Simulation summary

formula; space group; case; functional; remark; result; measured
MnFePtNi; Pmm2; Co substituting for Pt, 1 in 8; GGA-PBE; doubtful; "lattice parameter a 2.712 Å; unit-cell edge length b 3.571 Å; cell parameter along the c axis 5.375 Å; doped-site bond distance d_avg, averaged over the 12 nearest neighbours 2.608 Å; change in cell volume per atom -1.402 %"; -
Ga1 N1 W3; No. 221; substitutional sulfur impurity at the nitrogen site (SN), 14.3% S doping; GGA-PBEsol; -; "lattice parameter a 4.128 Å; doped-site bond distance d_avg, averaged over the 6 nearest neighbours 2.231 Å; change in cell volume per atom 3.306 %"; -
Cu1 S2; No. 205; substitutional manganese impurity at the copper site (MnCu), site fraction 1/8; GGA-PBE; -; "lattice parameter a 5.805 Å; doped-site bond distance d_avg, averaged over the 6 nearest neighbours 2.343 Å; change in cell volume per atom -0.880 %"; -
GaAlN2; Pmc21; -; GGA-PBEsol; -; "lattice parameter a 3.150 Å; unit-cell edge length b 5.444 Å; cell parameter along the c axis 5.100 Å; volumetric mass density 4.737 g/cc; mean nearest-neighbour distance 1.906 Å; shortest interatomic distance 1.891 Å"; -
Al1 In1 O3; No. 161; -; GGA-PBE; -; "lattice parameter a 5.194 Å; cell parameter along the c axis 13.52 Å"; -
C15 YIr₂; No. 227; substitutional zirconium impurity at the yttrium site (ZrY), site fraction 1/8; r²SCAN; -; "lattice parameter a 7.529 Å; doped-site bond distance d_avg, averaged over the 16 nearest neighbours 3.125 Å; change in cell volume per atom -0.767 %"; -
MoGeSi; I4mm; W substituting for Mo, 20% W; GGA-PBE; -; "lattice parameter a 3.279 Å; cell parameter along the c axis 8.086 Å; doped-site bond distance d_avg, averaged over the 10 nearest neighbours 2.682 Å; change in cell volume per atom 0.137 %"; -
Ge1 Mo1; No. 198; -; GGA-PBEsol; -; "lattice parameter a 4.943 Å; volumetric mass density 9.274 g/cc; mean nearest-neighbour distance 2.484 Å; shortest interatomic distance 2.484 Å"; -
C54 TiSi₂; -; -; GGA-PBE; -; "lattice parameter a 4.802 Å; unit-cell edge length b 8.253 Å; cell parameter along the c axis 8.572 Å"; a = 4.8, b = 8.268, c = 8.552 Å (diffraction, on the paper's own axes)
As1 Ga7 Sb6; No. 8; substitutional sulfur impurity at the antimony site (SSb) (site 3 of 6), site fraction 1/18; r²SCAN; -; "lattice parameter a 7.432 Å; unit-cell edge length b 4.288 Å; cell parameter along the c axis 24.55 Å; doped-site bond distance d_avg, averaged over the 4 nearest neighbours 2.522 Å; change in cell volume per atom -0.659 %"; -
D019 Ni₃Sn; -; substitutional arsenic impurity at the tin site (AsSn), site fraction 1/6; GGA-PBEsol; -; "lattice parameter a 5.195 Å; cell parameter along the c axis 4.179 Å; doped-site bond distance d_avg, averaged over the 12 nearest neighbours 2.551 Å; change in cell volume per atom -1.718 %"; -
Ba1 F6 Sn1; No. 148; -; GGA-PBE; -; "lattice parameter a 7.616 Å; cell parameter along the c axis 7.525 Å; volumetric mass density 4.876 g/cc; mean nearest-neighbour distance 2.102 Å; shortest interatomic distance 1.995 Å"; a = 7.428, c = 7.418 Å (single crystal, single-crystal X-ray diffraction)
Hf2 N6 Nb3 Ti1; No. 156; substitutional selenium impurity at the nitrogen site (SeN) (site 1 of 6), site fraction 1/24; r²SCAN; -; "lattice parameter a 3.041 Å; cell parameter along the c axis 16.63 Å; doped-site bond distance d_avg, averaged over the 6 nearest neighbours 2.434 Å; change in cell volume per atom 2.979 %"; -
C6 Hf1 Nb3 Ti2; No. 12; -; GGA-PBEsol; -; "lattice parameter a 13.65 Å; unit-cell edge length b 3.133 Å; cell parameter along the c axis 6.269 Å; volumetric mass density 7.957 g/cc; mean nearest-neighbour distance 2.177 Å; cell angle beta (conventional cell) 103.3 deg"; -
B6 Ca1; No. 221; -; r²SCAN; -; lattice parameter a 4.140 Å; a = 4.15 Å (B6 Ca1 type (D21))
C6 Si5 Sn1; No. 8; substitutional antimony impurity at the tin site (SbSn), site fraction 1/4; GGA-PBEsol; -; "lattice parameter a 16.42 Å; unit-cell edge length b 3.154 Å; cell parameter along the c axis 5.480 Å; doped-site bond distance d_avg, averaged over the 4 nearest neighbours 2.063 Å; change in cell volume per atom -0.222 %"; -